Crystal	Symmetry	Case	experiment	Method	Result
tetragonal rutile SnO$_2$	-	+0.8% uniaxial strain along [110]	unstrained SnO2 (P42/mnm): volume = 11.92 Å³/atom (diffraction)	r2SCAN+rVV10	volume 12.1 Å³ per atom
Tl2RuCl2Br4	No. 12	-1.5% biaxial strain in the (010) plane	-	hybrid DFT (HSE06)	magnetic moment 0.22 μB per atom